First-principles data

BaBOF3 [Cc] by DFT-r2SCAN => crystallographic density Dx 4.81 g/cc, cohesive energy 5.84 eV atom⁻¹
LiH5TeO6 [P21] by r2SCAN+rVV10 => formation energy from the elements -1.2 eV atom⁻¹
Sr2BiTaO6 [R3] by DD-r2SCANH with spin-orbit coupling => calculated E_gap 4.2 eV
KPtAs [P63/m] by DFT-r2SCAN => net magnetization 0.0 μB/atom
CdIn2SnSe4 [I-42m] by r2SCAN+rVV10 => formation energy from the elements -0.5 eV atom⁻¹
ScNbI6 [P2/m] by r2SCAN+D4 => average volume per atom 37 Å^3/atom
Li4IrO5 [P-1] by DFT-r2SCAN => crystallographic density Dx 5.68 g/cc, energy above the lowest-energy combination of other phases -27 meV atom⁻¹, cohesive energy 4.45 eV atom⁻¹
NaCd4As3 [R-3m] by DFT-HSE06 => formation energy from the elements -0.3 eV atom⁻¹
CrMn [P4/nmm] by DFT-r2SCAN => formation energy from the elements 0.0 eV atom⁻¹
BaCdSbF [P4/nmm] by r2SCAN+rVV10 => average volume per atom 25 Å^3/atom; vs observed: volume = 25.53 Å³/atom (200 K, diffraction)
Ti3Fe4Pd2Ga3 [P-3m1] by DFT-r2SCAN => net magnetization 0.0 μB/atom
Ac3AgSnS7 [P63] by DFT-HSE06 => calculated minimum direct band gap 1.90 eV, crystallographic density Dx 5.24 g/cc, energy above the lowest-energy combination of other phases 151 meV atom⁻¹